Hg₅SnSe₄Te₂ (space group Pmm2) / PET-MAD-S 1.6 (machine-learned potential) / formation energy: 0.01 eV/atom
NiSe₂ (nickel selenide) (space group P3̄m1) / r2SCAN (remark: doubtful: it includes the strain energy of another functional's geometry) / formation energy: -0.32 eV/atom [expt.: NiSe2 (Pa-3): formation enthalpy -109 kJ/mol (give or take 0.044, at 298 K)]